ZrMoMn (Cmcm) by DFT-r2SCAN => volume 17.0 Å³ per atom
Li2Pt (P6/mmm) by DFT-r2SCAN => density 8.68 g/cm³, energy above competing phases -53 meV/atom, cohesive energy 3.50 eV/atom, states at Fermi level 0.22 per eV per atom
TiTe4 (P4/mcc) by r²SCAN+rVV10 => net moment 0.00 μB per atom
chalcopyrite LiGaSe2 by DFT-r2SCAN => volume 23.4 Å³ per atom [measured: LiGaSe2 (Pna21): volume 22.98 Å³/atom (diffraction)]
ScNbC2 (R-3m) by DFT-r2SCAN => density 5.71 g/cm³, energy above competing phases -39 meV/atom, cohesive energy 7.17 eV/atom, states at Fermi level 0.13 per eV per atom
(011)-oriented Tl5Nb2S4Br9 surface (Immm) by r²SCAN+rVV10 => surface energy 0.25 J/m²
La4Ge2As (I-42d) by DFT-r2SCAN => volume 29.1 Å³ per atom
LaCdAl (C2/m) by phonons alone in r²SCAN, at 300 K => mean free path of electrons at 300 K in r2SCAN, with any correction for spin-orbit coupling 6.3 nm, phonon-limited resistivity at 300 K 59.14 μΩ cm